compound, symmetry, theory, C12 [GPa], C44 [GPa], maximum spin magnetic moment on a single atom [μB], ν_VRH, longitudinal sound speed in the polycrystalline material [km/s], S-wave velocity of the polycrystalline material [km/s], measured
Ni, Fm-3m, PBEsol, 183.8, 145.6, 0.585, 0.298, 6.267, 3.359, "C12 = 154.9 GPa (fcc, 298 K), C44 = 124.2 GPa (single crystal, 300 K), ordered moment = 0.6 μB (for Ni, reduced to saturation at 0 K), Poisson's ratio = 0.312 (fcc), longitudinal speed of sound = 5480 m/s, or 5.48 km/s, transverse speed of sound = 3 km/s (polycrystal, 295 K)"
Co (cobalt metal), "Fm-3m, cubic", LDA, 209.9, 180.2, 1.642, 0.289, 6.659, 3.625, "C12 = 160 GPa (298 K), C44 = 92 GPa (298 K), Poisson's ratio = 0.337 (β (fcc), 298 K); Co (cubic close-packed (fcc), nanocrystalline, Fm-3m): ordered moment = 1.8 μB (film, 21.6 nm, for Co, 300 K, SQUID magnetometry); Co (hcp, P63/mmc): longitudinal speed of sound = 5730 m/s (293 K), transverse speed of sound = 3037 m/s, or 3.037 km/s (polycrystal)"